DFT results

AlMoTi2 (Fm-3m) by PBEsol => density of states within about 0.2 eV of the Fermi level 0.703 states/eV per atom, mean Fermi velocity 3.185 10⁵ m/s
hexagonal H2CdO2, with +1% equibiaxial strain parallel to (0001) in the ordered crystal's frame by LDA => calculated widest gap near the Fermi level 1.323 eV, calculated gap between filled and empty levels 1.323 eV [experiment: H2CdO2 (P-3m1): band gap 4.45 eV (nanostructure, 40 nm, optical absorption)]
TiSnPb2O6 (P4mm) by PBEsol => calculated widest gap near the Fermi level 2.241 eV, calculated gap between filled and empty levels 2.241 eV
Al3GaAs4 (P-43m) by PW91 => formation energy -0.48 eV per atom
ZrHf2S3 (R32) by MACE-MPA-0 (machine-learned potential) => bulk modulus 169 GPa
MnNbP2 (P-3m1), (10-10) surface, 5.6 Å film by PBEsol => work function 4.93 eV
AlNaSSe (R3m) by PBE0@PBE => calculated smallest direct gap 4.177 eV
AlGaInSb3 (P1), neutral Ga_In defect (site 2 of 2), calculated in a cell of 24 atoms by PBEsol => mean outward shift of the defect site's first shell of neighbours -0.121 Å, largest shift of a host atom 0.134 Å